First-principles data

ordered Si₀.₁₂₅Ge₀.₈₇₅ (Cm) by DFT-PBE → density of states within about 0.2 eV of the Fermi level 0.024 states/eV per atom
YFeB₄ (Pbam) by DFT-PBE → largest spin moment on one atom 0.000 μB
Mg₃Zn₅SSe₇ (Pm), -3% biaxial strain in the (010) plane by DFT-PBE → longest distance from Se to its first shell of neighbours 2.558 Å, strain normal to the (010) plane 2.589 %
NiAl₂ (Immm), +1.2% shear strain between [010] and [001] by DFT-PBE → density of states within about 0.2 eV of the Fermi level 0.267 states/eV per atom, mean Fermi velocity 7.704 10⁵ m/s, energy relative to the unstrained cell 0.654 meV/atom, shear stress 1.296 GPa
InCuO (Cmme) by DFT-PBE → volume 18.8 Å³/atom
Na₃CuBr₄ (P4̄3m) by DFT-r2SCAN → formation energy -1.43 eV/atom
Si₂N₂O (Cmc2₁), -2% biaxial strain in the (001) plane by DFT (LDA) → volume 11.3 Å³/atom; vs experiment: unstrained Si2N2O (Cmc21): volume 11.70 Å³/atom (diffraction)
HfNbGe₂O₈ (I4̄m2) by MACE-MPA-0 (machine-learned potential) → bulk modulus 199 GPa
GeSi₅C₆ (P3m1), on the lattice of PbSi5C6 by GFN1-xTB (tight binding) → computed band gap 2.23 eV
Ti3NbNi2Al6 (P2/m) by SCAN → density of states within about 0.4 eV of the Fermi level 0.536 states/eV per atom
SiSn2GeO8 (Cmm2) by DFT (LDA) → mean electron effective mass 0.26 m_e
ZnCdSn2O6 (R3) by DFT-PBE → mean electron effective mass 0.14 m_e
MgPd (Pm-3m), on the lattice of MgAu by LDA (VWN) (remark: doubtful) → density of states within about 0.2 eV of the Fermi level 0.424 states/eV per atom, mean Fermi velocity 6.555 10⁵ m/s
SnPbSSe, ultrathin sheet, +2.25% biaxial strain in its plane by DFT-r2SCAN (remark: doubtful) → electron affinity 2.65 eV
PbSi₃C₂Ge₂ (Cmm2), -1% uniaxial strain along [001] by DFT-r2SCAN → density of states within about 0.2 eV of the Fermi level 0.254 states/eV per atom, energy relative to the unstrained cell 0.605 meV/atom, uniaxial stress, positive in tension -1.227 GPa
KBiF₆ (P4₂/mcm), at 8 GPa by DFT-PBEsol → volume 14.4 Å³/atom; vs experiment: KBiF6 (P-4c2) at ambient pressure: volume 17.33 Å³/atom (diffraction)
alpha-AgF₂, -2% uniaxial strain along [100] by r2SCAN+D3(BJ) → lattice constant a 5.094 Å, lattice constant b 5.679 Å, lattice constant c 5.626 Å, density 5.953 g/cm³, mean distance to the nearest neighbour 2.087 Å, shortest distance from F to its first shell of neighbours 2.087 Å; vs experiment: AgF2 (orthorhombic Pbca): a = 5.568, b = 5.831, c = 5.101 Å (single crystal, single-crystal X-ray diffraction, on the paper's own axes); unstrained AgF2 (orthorhombic, Pbca): density 5.942 g/cm³
Ba₃B₆Ge₂O₁₆ (P1̄), +1% biaxial strain in the (001) plane by PET-OMAD-S (machine-learned potential) → volume 12.0 Å³/atom; vs experiment: unstrained Ba3B6Ge2O16 (P-1): volume 11.74 Å³/atom (293 K, diffraction)
Ga₃PAs₂ (Imm2), on the lattice of Ga3PSb2 by SevenNet-l3i5 (machine-learned potential) → lowest optical phonon at the zone centre (negative if imaginary) 90.72 cm⁻¹
ordered Ge₀.₂₅Si₀.₇₅ (P4̄m2) by GW (G0W0 from PBE) → computed band gap 0.87 eV
wurtzite GaP (P6₃mc) by MACE-MPA-0 (machine-learned potential) → volume 21.0 Å³/atom; vs experiment: GaP (F-43m): volume 20.24 Å³/atom (diffraction)
Y₃Sc₂GaN₆ (P3m1) by DFT-r2SCAN → formation energy -1.71 eV/atom
ordered Sn₀.₂₅Si₀.₇₅ (P4̄m2) by PET-OMat-S (machine-learned potential) → elastic constant C44 52.78 GPa, Poisson's ratio (Hill average) 0.246, Vickers hardness (empirical estimate) 6.393 GPa, longitudinal speed of sound in a polycrystal 5.963 km/s, transverse speed of sound in a polycrystal 3.459 km/s, elastic Debye temperature 397.2 K
YLuAl2O6 (P21/c) by SevenNet-l3i5 (machine-learned potential) → shear modulus (Hill average) 61.65 GPa, Young's modulus (Hill average) 160.2 GPa, Poisson's ratio (Hill average) 0.299, longitudinal speed of sound in a polycrystal 6.182 km/s, transverse speed of sound in a polycrystal 3.308 km/s, elastic Debye temperature 477.9 K